First-principles data

Crystal & Space group & System & Theory & Remark & Result & lab value \\
\hline
Co$_6$MoTa & P4/mmm, No. 123 & - & EAM (force field) & - & Hill shear modulus 54.80 GPa; E$_{Hill}$ 149.7 GPa; c$_{11}$ 216.4 GPa; c$_{12}$ 170.6 GPa; c$_{13}$ 175.5 GPa; c$_{33}$ 202.7 GPa & - \\
NbVO$_4$ & Cmmm, No. 65 & biaxial ε$_∥$ = +1%, (001) plane & PET-OMat-S (machine-learned potential) & - & ΔE vs. the undeformed cell 2.070 meV atom⁻¹; mean in-plane stress σ$_∥$ (positive = tensile) 2.799 GPa & - \\
Sn$_2$Mn$_3$V$_3$ & Pm, No. 6 & pressurized to 2.5 GPa & PBEsol & - & N(E) within ~0.2 eV of E$_F$ 0.806 states/eV per atom; degree of spin polarisation around E$_F$ 5.32 %; max. atomic spin moment m$_s$ 1.542 μB & - \\
InP & P63mc & on the lattice of InAs & PBE & - & lowest zone-center optical phonon frequency (negative if imaginary) 55.53 cm-1 & - \\
Bi$_2$LaLi & P4/nmm, No. 129 & uniaxial strain ε = -0.75% along [110] & PET-OMat-S (machine-learned potential) & - & mean atomic volume 28.7 Å³ per atom & - \\
Sb2STe2 & - & sheet, +2.25% biaxial strain in its plane & PBE+D2 & doubtful & ionization potential 5.89 eV & - \\
InGa$_3$Sb$_4$ & P3m1, No. 156 & - & PET-MAD-S 1.6 (machine-learned potential) & - & lowest zone-center optical phonon frequency (negative if imaginary) 33.80 cm-1 & - \\
InAg & P$\bar{3}$m1, No. 164 & - & r2SCAN & - & mean atomic volume 21.2 Å³ per atom & - \\
SiGe & Pm, No. 6 & ε = -3% along [001], all other strain components zero & PBEsol & - & lowest zone-center optical phonon frequency (negative if imaginary) 56.75 cm-1 & - \\
TiGe & F$\bar{4}$3m, No. 216 & - & GW (G0W0@PBE) & doubtful: the step to a band edge, which was taken from another method's bands, may not hold here & calculated energy gap 0.44 eV & - \\
PbSi$_3$C$_3$Sn & P3m1, No. 156 & at the lattice parameters of GeSi$_3$C$_3$Sn & LAK & - & N(E) within ~0.4 eV of E$_F$ 0.197 states/eV per atom & - \\
C5SiN8 & R-3m & - & MACE-MPA-0+D3(BJ) (machine-learned potential) & - & enthalpy of formation 0.79 eV/atom & - \\
scandium tantalate & P2$_1$, No. 4 & - & MACE-MPA-0 (machine-learned potential) & - & compression modulus 203 GPa & - \\
sodium iodide & Fm$\bar{3}$m, No. 225 & - & GW (G0W0@PBE) & - & calculated minimum direct band gap 5.653 eV & band gap = 5.8 eV \\
In5GaN6 & P3m1 & +1% uniaxial strain along [0001] & PBE & - & average strain perpendicular to the loading direction -0.252 % & - \\
SnGe$_3$S$_4$ & Pm, No. 6 & - & HSE06 & doubtful & calculated minimum direct band gap 0.566 eV & Ge0.75Sn0.25S (Pnma): smallest direct gap = 1.43 eV (nanostructure, diffuse reflectance) \\